Calculated properties

Q: What does PBEsol give for Bh CoPt (11-20) (No. 187) (9.4-Å-thick slab)?
A: The surface energy is 2.47 J/m2.

Q: What does rVV10 give for a sheet of Al3BN4?
A: The electron affinity is 2.63 eV.

Task: estimate the PBE+D3 result for a 2D slab of orthorhombic antimony trisulfide (Sb2S3) (No. 62) (2-layer stack).
Answer: electron effective mass 0.27 m_0

Q: What does HSEsol give for low cristobalite (silica)?
A: The computed lowest direct band-gap energy E_dir is 7.285 eV.
Experiment gives SiO2 (P42/mnm) an optical gap of 8.75 eV (single crystal, 290 K, optical absorption threshold).